Calculated properties

AlMoTi₂ (110) surface [Fm3̄m], t_film = 4.4 Å
functional: PBEsol
work function Φ: 4.27 eV

In2Bi [P-6m2], (11-20) surface, 10.9 Å film
functional: PBE
work function Φ: 3.79 eV

FeTi2S4 [C2/m], (001) surface, 5.1 Å film
functional: AM05
remark: doubtful
work function Φ: 5.00 eV

CoNiPd (112̄0) surface [P3m1], t_film = 6.5 Å
functional: RPBE
work function Φ: 4.13 eV

Al₄Ti, slab model of the (001) surface, roughly 10 Å in thickness, a {310} face of the cubic parent, outermost aluminum substituted with platinum
functional: SCAN
work function Φ: 4.89 eV

Cr [Im-3m], (110) surface, 22.1 Å film
functional: RPBE
remark: doubtful
work function Φ: 4.40 eV
observed: Cr (Im-3m): work function 4.6 eV (clean surface)

FePdNi [Imm2], (010) surface, 8.8 Å film
functional: LDA
work function Φ: 4.95 eV

CaPtGa [Pnma], (010) surface, 4.4 Å film
functional: r2SCAN
work function Φ: 2.62 eV

CsCl-type CoFe (110) surface, t_film = 15.8 Å
functional: PBE
work function Φ: 4.57 eV

W2MoSi6 [C2/m], (100) surface, 5.9 Å film
functional: PBEsol
work function Φ: 4.98 eV

NiS [Fm-3m], (001) surface, 14.0 Å film
functional: PBE
work function Φ: 5.11 eV

MoW₆ (110) surface [C2/m], t_film = 13.0 Å
functional: PBEsol
work function Φ: 4.63 eV

InTe [Fm-3m], (110) surface, 6.7 Å film
functional: PBE
work function Φ: 4.46 eV

Li2AuNiO4 [I-4m2], (100) surface, 10.8 Å film
functional: PW91
work function Φ: 4.95 eV

MoN₂Ti (112̄0) surface [P6̄m2], t_film = 5.2 Å
functional: r2SCAN
work function Φ: 3.14 eV

B2 MnV (110) surface, t_film = 4.1 Å
functional: PBE
remark: doubtful
work function Φ: 4.52 eV

gold monoselenide (010) surface [C2/m], t_film = 5.6 Å
functional: PBE
work function Φ: 4.72 eV

Pd4S [P-421c], (100) surface, 5.1 Å film
functional: r2SCAN
work function Φ: 5.12 eV

Mo₂W (001) surface [I4/mmm], t_film = 9.4 Å
functional: LDA
work function Φ: 4.20 eV

Cu₃Pt (100) surface [P2/m], t_film = 4.2 Å
functional: LDA
work function Φ: 5.59 eV

B2 CuZn (110) surface, t_film = 8.2 Å
functional: PBEsol
work function Φ: 4.76 eV

Ta2WMo2 [Fmmm], (010) surface, 4.6 Å film
functional: PBE
work function Φ: 4.78 eV

Ga2TeSe, Cd substituting for Ga (next to 1 Ga and 3 Te) in a sheet, 25% Cd
functional: r2SCAN
remark: doubtful
work function Φ: 5.76 eV

Co₂Pd (112̄0) surface [P3̄m1], t_film = 6.6 Å
functional: PBE
work function Φ: 4.53 eV

Ni₃Sn₄ (001) surface [C2/m], t_film = 10.0 Å
functional: r2SCAN
work function Φ: 4.36 eV

L12 Pd₃Sn (111) surface [Pm3̄m], t_film = 4.7 Å
functional: PBE
work function Φ: 4.85 eV

Rh [Fm-3m], (111) surface, 10.9 Å film
functional: PBEsol
work function Φ: 5.31 eV
observed: work function 5.6 eV ((111) face)

GaAl, (10-10) film, about 8 Å thick ({211} on the underlying cubic axes), with Sn for the outermost Al
functional: PBEsol
work function Φ: 4.06 eV

BiLaSr (100) surface [I4/mmm], t_film = 9.8 Å
functional: PBE
work function Φ: 2.78 eV

MnN₂V (112̄0) surface [R3̄m], t_film = 4.3 Å
functional: PBE
work function Φ: 4.24 eV

GaSc (110) surface [Pm3̄m], t_film = 9.5 Å
functional: LDA
work function Φ: 3.97 eV

C₂SiZr (112̄0) surface [P3m1], t_film = 5.0 Å
functional: r2SCAN+SOC
work function Φ: 3.56 eV